As measured, bulk AgF2 (alpha-AgF2, Pbca) has a band gap of 2.2 eV (ceramic, spectroscopic ellipsometry).
Task: estimate the PBE+D3(BJ) result for an atomically thin sheet of monoclinic AgF<sub>2</sub> (space group P2<sub>1</sub>/c) (2-layer stack) (remark: doubtful: the gap is so narrow that the bands may be crossed or inverted).
Answer: calculated minimum direct band gap 0.087 eV